Within GLLB-SC, CH4N2Se in P4/nmm is found to have a directionally averaged hole effective mass (harmonic mean) of 2.011 m_0.
Within GGA-PBEsol, In₂Au₄BiSb in Amm2 (-0.8% uniaxial strain along [010]) is found to have a density of states within about 0.4 eV of the Fermi energy of 0.376 states/eV per atom and a uniaxial tensile stress (negative in compression) of -0.306 GPa.
Ba₄Sn₂Sb₅ in P2/m (on the lattice of Ba4Sn2Bi5) was studied in HSE, where its density of states within about 0.4 eV of the Fermi energy equals 0.363 states/eV per atom.
In4O3 in I4/mmm was studied in GGA-PBEsol, where its density of states within about 0.2 eV of the Fermi energy equals 0.321 states/eV per atom.
cubic ZrO₂ was studied in SCAN+rVV10, where its average volume per atom equals 10.9 Å^3/atom. When it is measured, the volume is 10.99 Å³/atom (diffraction).
Within N12, layered perovskite Sr₂Nb₂O₇ in Cmc2₁ (-0.8% uniaxial strain along [001]) is found to have a computed E_g of 2.68 eV. In experiments on unstrained Sr2Nb2O7 (layered perovskite, Cmc21), the band gap is 3.9 eV.
Within BEEF-vdW, CaMg₆Pr in P-6m2 is found to have a computed E_g of 0.00 eV.
Within r2SCAN+rVV10, Ca₂MnO₄ in I4/mmm (remark: not the ground state; doubtful: it includes the strain energy of another functional's geometry) is found to have an E_f of -2.88 eV per atom.
MgTaRuIr in F-43m was studied in HSE, where its E_f equals -0.78 eV per atom.
La₂Pd₃CuGa₄ in P-4m2 was studied in PET-OMAD-S (machine-learned potential) (remark: doubtful: it relaxed to a cell whose proportions differ from the given one's by over 8%), where its average volume per atom equals 18.9 Å^3/atom.
Within r2SCAN+D3(BJ)-ATM, PtCu3Al in Imm2 (+3.38% shear strain between [001] and [100]) is found to have a density of states within about 0.2 eV of the Fermi energy of 0.295 states/eV per atom.
Within PET-OMat-S (machine-learned potential), TiVWCo9 in R3m (-2.4% biaxial strain in the (11-20) plane) is found to have an average volume per atom of 11.0 Å^3/atom.
HfV3Mg2C2 in P3m1 (on the lattice of HfV3Pb2C2) was studied in DFT-LDA, where its computed E_g equals 0.00 eV.
Within GGA-PBEsol, NaLiCoS₂ in Cm is found to have an E_f of -0.79 eV per atom.
Within GGA-PBEsol, InGaAl8As4P6 in Pm (-0.75% biaxial strain in the (001) plane) is found to have an average volume per atom of 21.6 Å^3/atom.
Hf3Nb2Pt in Cmmm (on the lattice of Ta3Nb2Pt) was studied in GGA-PBEsol, where its density of states within about 0.2 eV of the Fermi energy equals 1.123 states/eV per atom.
Within MACE-MPA-0 (machine-learned potential), BaLa₂O₄ in Fd-3m is found to have a v_L (polycrystal) of 4.783 km/s, a shear sound speed (polycrystalline) of 2.287 km/s and an elastic Debye temperature θ_D of 277.6 K.
Within GGA-PBEsol, Ni3Sn in Pm-3m (on the lattice of Ni3Fe) is found to have a C44 of 201.8 GPa, a maximum spin magnetic moment on a single atom of 0.000 μ_B, a Voigt-Reuss-Hill Poisson ratio ν_VRH of 0.328, a v_L (polycrystal) of 7.151 km/s, a shear sound speed (polycrystalline) of 3.622 km/s and an elastic Debye temperature θ_D of 550.3 K.
Within GGA-PBEsol, CrMn₂ in Fd-3m is found to have an E_f of 0.08 eV per atom.
Zr₃Sc₃Rh₄In₆ in Amm2 was studied in GAM, where its computed E_g equals 0.00 eV.
Within GGA-PBEsol, Cs₂BaZn₂S₄ in C2/m (on the lattice of Cs2BaZn2Se4) is found to have a nearest-neighbor distance averaged over all atoms of 2.660 Å and an avg. 1NN shell distance (S site) of 2.423 Å.
SrPtAl₂ in P2₁/m was studied in GGA-PBEsol, where its shear sound speed (polycrystalline) equals 2.420 km/s and its elastic Debye temperature θ_D equals 287.0 K.
Within PBEsol+D3(BJ), CsZnP in P-6m2 (-2.4% uniaxial strain along [1-100], other dimensions held) is found to have a computed E_g of 0.53 eV.
Within r²SCAN, Ru₃RhCo₃ in R3m (remark: doubtful) is found to have an average volume per atom of 12.7 Å^3/atom.
Within PBEsol+SOC, Gd₄Fe₃CoSi₄ in I-42m is found to have a computed E_g of 0.00 eV.
AgF₂ in Cmce (+0.5% biaxial strain in the (010) plane) was studied in rVV10, where its density of states within about 0.2 eV of the Fermi energy equals 0.630 states/eV per atom, its E_strained − E_unstrained equals 0.259 meV per atom and its average of the two in-plane principal stresses (tension taken as positive) equals 0.652 GPa.
Within EAM (force field), Co₂Pt₂Ni₃ in R-3m is found to have an average volume per atom of 12.0 Å^3/atom.
Rb6H4ClF in C2/m was studied in r²SCAN, where its electron effective mass equals 0.53 m_0.
Within LAK, LiHTe in Pmc2₁ (+2.25% biaxial strain in the (100) plane, other dimensions held) is found to have a computed E_g of 2.46 eV.
Mg₂GeO₄ in I-42d was studied in SevenNet-l3i5 (machine-learned potential), where its incompressibility equals 94 GPa. When Mg2GeO4 (Pnma) is measured, the bulk modulus is 124.6 GPa (powder, synchrotron XRD in a diamond-anvil cell).
FePd₆Ni₂ in Fmmm (+2.4% biaxial strain in the (001) plane, other dimensions held) was studied in BEEF-vdW, where its total magnetic moment per atom equals 0.73 Bohr magnetons per atom.
C11b Cr2Al in I4/mmm (+2% uniaxial strain along [100]) was studied in MS-B86bl, where its density of states within about 0.2 eV of the Fermi energy equals 0.778 states/eV per atom and its ⟨v_F⟩ equals 3.007 10⁵ m/s.